First-principles data

MS0 gives neutral Ti on the Nb site (Ti_Nb) in NbTi3Zr2N6 (space group P3m1, trigonal) (48-atom cell, from the pure elements) (remark: doubtful: it includes the strain energy of another functional's geometry) a formation energy of -1.7 eV.
MACE-MPA-0 (machine-learned potential) predicts that CuBiS2 (space group Fdd2) has a volume of 22 Å³ per atom. In the lab, CuBiS2 (Pnma) shows a volume of 21.81 Å³/atom (diffraction).
BLYP predicts that the (1 0 0) surface plane of Al3Ni5 (space group Pbam, orthorhombic) (9.9 Å film) (remark: doubtful: it includes the strain energy of another functional's geometry) has a surface energy of 1.6 J/m².
vdW-DF2 predicts that In4IrCa (space group Pmma, orthorhombic) has a computed band gap of 0.0 eV.
RS-DDH predicts that ZnCdMgSe3 (space group Imm2, orthorhombic) has a computed widest gap near the Fermi level of 2.670 eV and a computed gap between filled and empty levels of 2.670 eV.
rMS-RPBEl gives Ni2Si3 (space group P6_3/mmc, hexagonal) a density of states within about 0.4 eV of the Fermi level of 0.276 states/eV per atom.
r²SCAN predicts that ZnAuLaAs2 (space group P3m1, trigonal) has a lattice constant a of 4.344 Å and a lattice constant c of 6.979 Å.
TM predicts that a Pb-on-Ag substitution (Pb_Ag) (site 3 of 4) in AlAg7 (space group Pmmm, orthorhombic) (1 in 28) (remark: doubtful: it includes the strain energy of another functional's geometry) has a substitution energy of 0.6 eV.
mBEEF predicts that a Co-on-Si substitution (Co_Si) in Cu2SiS3 (space group Cmc2_1, orthorhombic) (25% Co) (remark: doubtful: the moment doesn't fit the electron count, so bands are partly filled on this k-mesh) has a net spin moment of the cell of 1.691 μB and a largest spin moment on one atom of 2.029 μB.
HSE06+BSE predicts that an isolated sheet of Sr2TeBr2 (space group R-3m, rhombohedral) (1 layer) has a binding energy of the lowest direct exciton of 1.016 eV and an energy of the lowest bright exciton of 3.070 eV.
r²SCAN gives the (110) surface of Hf5TaFe4 (space group P4/mmm) (4.4 Å film) a work function of 4.0 eV.
AM05 predicts that a Pb-on-Al substitution (Pb_Al) in Al2O3 (aluminum oxide) (space group Pbcn, orthorhombic) (1 in 16) has a net spin moment of the cell of 0.926 μB and a largest spin moment on one atom of 0.267 μB.